DFT results

formula, space group, case, functional, remark, electron affinity χ [eV], observed
ordered W0.5Mo0.5O3, "Pmn21, orthorhombic", "free-standing 2D crystal, 1 monolayer", r2SCAN+rVV10, doubtful, 7.1, -
hafnium oxide (HfO2), "Pbca, orthorhombic", "(001) facet, 10.2-Å-thick slab", HSE06@PBE, -, 3.1, HfO2 (phase not stated): electron affinity = 2.7 eV
zinc-blende GaP, F-43m, "(110) surface, 21.1 Å film", WC, -, 4.3, "electron affinity = 3.74 eV ((110) face, photoemission ionisation energy less the band gap)"
ordered GaP0.4As0.6, "Imm2, orthorhombic", "(100) facet, 3.9-Å-thick slab", HSE06@PBE, -, 3.4, -
ordered Hf0.75Zr0.25Se2, "C2/m, monoclinic", "free-standing 2D crystal, 2-layer-thick film", PBE+D3(BJ), -, 5.1, -
α-cristobalite SiO2, "P43212, tetragonal", "(100) facet, 7.6-Å-thick slab", r2SCAN+D3(BJ), -, 2.0, SiO2 (amorphous): electron affinity = 0.9 eV (298 K)
zirconium tin selenide (ZrSn3Se8), "P-3m1, trigonal", "free-standing 2D crystal, 2-layer-thick film", PBE+D3(BJ), -, 5.7, -
Ba2S3, I41md, "(110) surface, 6.2 Å film", PBEsol, -, 2.4, -
K2S, Fm-3m, "(111) surface, 4.2 Å film", LDA, -, 1.4, -
barium palladium oxide (Ba2PdO3), "Immm, orthorhombic", "(010) facet, 8.3-Å-thick slab", PBE, -, 2.9, -
cubic LiI, -, "(110) facet, 17.0-Å-thick slab", PBE, -, 2.1, LiI (Fm-3m): electron affinity = 1.4 eV
In3GaSe3S, -, free-standing 2D crystal, rev-vdW-DF2, -, 4.7, -